Simulation summary

GaAlN2 in P3m1, -1% biaxial strain in the (0001) plane by GGA-PBEsol => unit-cell parameter a 3.116 angstrom, c 10.24 angstrom, D_calc 4.810 g/cm³, average nearest-neighbor distance 1.904 angstrom, shortest bond length from Ga to its first coordination sphere 1.919 angstrom, longest Ga bond length in the first coordination shell 1.959 angstrom
Pb₂SnTiO₆ in P4/mmm, #123, at 6 gigapascals by GGA-PBEsol => unit-cell parameter a 3.967 angstrom, c 7.886 angstrom, D_calc 9.058 g/cm³, average nearest-neighbor distance 2.110 angstrom, shortest bond length from Sn to its first coordination sphere 1.983 angstrom, longest Sn bond length in the first coordination shell 2.043 angstrom
SnO2 in P3221 by GGA-PBE => unit-cell parameter a 5.482 angstrom, c 6.383 angstrom, D_calc 4.519 g/cm³, average nearest-neighbor distance 1.968 angstrom, shortest bond length from O to its first coordination sphere 1.968 angstrom, longest O bond length in the first coordination shell 1.976 angstrom [experiment: SnO2 (P42/mnm): density = 6.95 g/cm³ (298 K)]
Ca₂MnVO₆ in I4/mmm, #139 by PBE+U => unit-cell parameter a 5.510 angstrom, c 7.541 angstrom
V₆CN₅ in P2/m, #10 by r²SCAN => unit-cell parameter a 5.036 angstrom, b 2.903 angstrom, c 7.147 angstrom, D_calc 6.162 g/cm³, average nearest-neighbor distance 2.033 angstrom, cell angle beta (conventional cell) 90.08 degrees
Ti₅Sn₃ in P6₃/mcm, #193, biaxially strained by +2.4% in the (0001) plane by GGA-PBE => unit-cell parameter a 8.271 angstrom, c 5.391 angstrom, D_calc 6.192 g/cm³, average nearest-neighbor distance 2.791 angstrom, shortest bond length from Sn to its first coordination sphere 2.823 angstrom, longest Sn bond length in the first coordination shell 3.248 angstrom [experiment: unstrained Ti5Sn3 (D8_8, P63/mcm): a = 8.07, c = 5.46 Å]
NbMoO5 in Amm2 by GGA-PBEsol => unit-cell parameter a 3.796 angstrom, b 3.830 angstrom, c 12.87 angstrom, D_calc 4.772 g/cm³, average nearest-neighbor distance 1.896 angstrom, shortest bond length from Mo to its first coordination sphere 1.898 angstrom
Fe₃TlTe₃ in P6₃/m, #176 by GGA-PBE => unit-cell parameter a 9.464 angstrom, c 4.249 angstrom, D_calc 7.606 g/cm³, average nearest-neighbor distance 2.713 angstrom [experiment: a = 9.35, c = 4.223 Å (diffraction)]
Ba₅Bi₃ in P6₃/mcm, #193 by GGA-PBEsol => unit-cell parameter a 10.17 angstrom, c 7.778 angstrom, D_calc 6.259 g/cm³, average nearest-neighbor distance 3.543 angstrom, shortest bond length from Bi to its first coordination sphere 3.492 angstrom, longest Bi bond length in the first coordination shell 4.496 angstrom [experiment: a = 10.13, c = 7.79 Å (Mn5Si3 type, X-ray diffraction), density = 6.31 g/cm³ (Mn5Si3 type, X-ray diffraction)]
TaNbMo₄P₆ in Cm, #8 by r²SCAN => unit-cell parameter a 11.31 angstrom, b 6.448 angstrom, c 5.661 angstrom, D_calc 7.835 g/cm³, average nearest-neighbor distance 2.467 angstrom, cell angle beta (conventional cell) 120.0 degrees
InCu₃O₂ in R3̄m, #166, at 5 gigapascals by GGA-PBEsol => unit-cell parameter a 5.549 angstrom, c 9.661 angstrom, D_calc 6.526 g/cm³, average nearest-neighbor distance 1.912 angstrom, shortest bond length from O to its first coordination sphere 1.826 angstrom, longest O bond length in the first coordination shell 1.826 angstrom
NaLiGa₈ in C2/m, #12 by GGA-PBEsol (remark: doubtful) => unit-cell parameter a 11.95 angstrom